Simulation summary

HfMgTi₂Sb₂ (space group No. 107) by LDA (remark: doubtful: the average over energy may be far from the value at the Fermi level itself, and can even change the other way) => DOS near EF (about ±0.2 eV) 0.921 states/eV per atom
vanadium dioxide(R) by PBEsol => DOS near EF (about ±0.2 eV) 0.499 states/eV per atom, spin polarization around the Fermi energy 86.86 %, maximum atom-resolved spin moment 1.001 μ_B, relative energy (fluorite-type polymorph taken as zero) -284.8 meV per atom
Pd₃Co₃Pt₂Ni₂ (space group No. 99) by PBEsol => DOS near EF (about ±0.2 eV) 1.280 states/eV per atom, spin polarization around the Fermi energy -64.83 %, maximum atom-resolved spin moment 1.917 μ_B
CrTi₂HfN₄ (space group No. 160), pressure: 8 GPa by OFR2 => DOS near EF (about ±0.2 eV) 0.307 states/eV per atom, spin polarization around the Fermi energy -23.33 %, maximum atom-resolved spin moment 2.226 μ_B
TiCo₅ (space group No. 8), (010) in-plane biaxial strain of +1.5% by LDA => DOS near EF (about ±0.2 eV) 1.079 states/eV per atom, spin polarization around the Fermi energy -20.78 %, maximum atom-resolved spin moment 1.118 μ_B
Co₃RuAl₂ (space group No. 8), lattice parameters set to Co₃NiAl₂ values by HSE06 (remark: doubtful: the cell isn't fully relaxed) => DOS near EF (about ±0.2 eV) 0.151 states/eV per atom, spin polarization around the Fermi energy 92.45 %, maximum atom-resolved spin moment 1.771 μ_B
Ca₂MgNi₄Ga₃ (space group No. 115) by r2SCAN => DOS near EF (about ±0.2 eV) 0.626 states/eV per atom
double perovskite Ba2FeMoO6 (space group Fm-3m) by WC => DOS near EF (about ±0.2 eV) 0.189 states/eV per atom, spin polarization around the Fermi energy -99.99 %, maximum atom-resolved spin moment 3.689 μ_B; vs experiment: ordered moment 4.1 μB (for Fe, 10 K, neutron powder diffraction)
Ca₃RhO₆ (space group No. 225) by AM05 => DOS near EF (about ±0.2 eV) 0.713 states/eV per atom
niobium monoselenide (space group No. 129) by r2SCAN => DOS near EF (about ±0.2 eV) 0.826 states/eV per atom
Sc₄SnAsTe₂ (space group No. 10), lattice parameters set to Sc₄GeAsTe₂ values by r2SCAN => DOS near EF (about ±0.2 eV) 0.331 states/eV per atom, shear modulus (VRH average) 48.92 GPa, Young's modulus E in the Hill approximation 123.3 GPa, Poisson's ratio νH in the Hill approximation 0.261, polycrystalline P-wave velocity 5.174 km/s, shear sound speed (polycrystalline) 2.945 km/s
AsTe (space group Fm-3m) by LDA => DOS near EF (about ±0.2 eV) 0.494 states/eV per atom, Fermi-surface average of vF 15.78 10⁵ m/s
CuRuBr₆ (space group No. 12) by rev-vdW-DF2 => DOS near EF (about ±0.2 eV) 0.613 states/eV per atom, spin polarization around the Fermi energy -23.02 %, maximum atom-resolved spin moment 1.102 μ_B
HfCr₂N (space group No. 65) by LDA => DOS near EF (about ±0.2 eV) 0.968 states/eV per atom, Fermi-surface average of vF 2.190 10⁵ m/s
Sc₂AsSb (space group No. 166), +1.5% equibiaxial strain in (101̄0), other strain components zero by HSE06 => DOS near EF (about ±0.2 eV) 0.116 states/eV per atom
AgSe (space group I4/m) by N12 => DOS near EF (about ±0.2 eV) 0.331 states/eV per atom
Hf4TiTa (space group Amm2) by PBEsol => DOS near EF (about ±0.2 eV) 1.669 states/eV per atom
MnAu₆Ag₂ (space group No. 12), +2.4% equibiaxial strain in (100), other strain components zero by HSE06 => DOS near EF (about ±0.2 eV) 0.244 states/eV per atom, spin polarization around the Fermi energy 5.33 %, maximum atom-resolved spin moment 4.623 μ_B
Mg₂LuAu₂Ga₂ (space group No. 166) by vdW-DF-cx => DOS near EF (about ±0.2 eV) 0.434 states/eV per atom
InZrCu4 (space group F-43m) by HSE06 => DOS near EF (about ±0.2 eV) 0.436 states/eV per atom
tetragonal TaRu, ε_[001] = +1.5%, uniaxial by PBEsol => DOS near EF (about ±0.2 eV) 1.002 states/eV per atom, Fermi-surface average of vF 5.020 10⁵ m/s, total energy per atom referenced to zero strain 2.262 meV per atom, σ (uniaxial, tension positive) 3.589 GPa
Lu3PdNi2 (space group P4/mmm), -1% biaxial strain in the (100) plane by HSE06 => DOS near EF (about ±0.2 eV) 0.463 states/eV per atom, total energy per atom referenced to zero strain 2.195 meV per atom, average in-plane stress (tensile positive) -2.008 GPa
WRh₂Al (space group No. 123) by HSE06 => DOS near EF (about ±0.2 eV) 0.202 states/eV per atom, Fermi-surface average of vF 8.790 10⁵ m/s, shear modulus (VRH average) 162.0 GPa, Young's modulus E in the Hill approximation 405.9 GPa, elastic stiffness coefficient c11 549.2 GPa, elastic stiffness coefficient c12 110.5 GPa
CuAl2-type dichromium boride, (001) in-plane biaxial strain of +1% by r²SCAN+rVV10 => DOS near EF (about ±0.2 eV) 0.773 states/eV per atom, total energy per atom referenced to zero strain 3.388 meV per atom, average in-plane stress (tensile positive) 5.575 GPa
Cr2NbWN4 (space group P3m1), +1.6% biaxial strain in the (0001) plane, other dimensions held by MN15-L => DOS near EF (about ±0.2 eV) 0.364 states/eV per atom
Ti2AlC MAX phase (space group P63/mmc), +4.5% biaxial strain in the (10-10) plane by PBEsol => DOS near EF (about ±0.2 eV) 0.365 states/eV per atom, total energy per atom referenced to zero strain 52.70 meV per atom, average in-plane stress (tensile positive) 12.62 GPa
VTaCTe₂ (space group No. 156) by LDA => DOS near EF (about ±0.2 eV) 0.391 states/eV per atom
Cu3AgIn5 (space group I-4m2) by PBEsol => DOS near EF (about ±0.2 eV) 0.314 states/eV per atom
CsMnF6 (space group R-3m), on the lattice of CsReF6 by AM05+SOC (remark: doubtful: the average over energy may be far from the value at the Fermi level itself, and can even change the other way) => DOS near EF (about ±0.2 eV) 0.966 states/eV per atom
Mg2CuAl (space group P63/mmc) by HSE12 => DOS near EF (about ±0.2 eV) 0.219 states/eV per atom
YHgPb (space group No. 186) by r2SCAN => DOS near EF (about ±0.2 eV) 0.362 states/eV per atom
ScPd₂Ga (space group No. 63) by HSE12s => DOS near EF (about ±0.2 eV) 0.372 states/eV per atom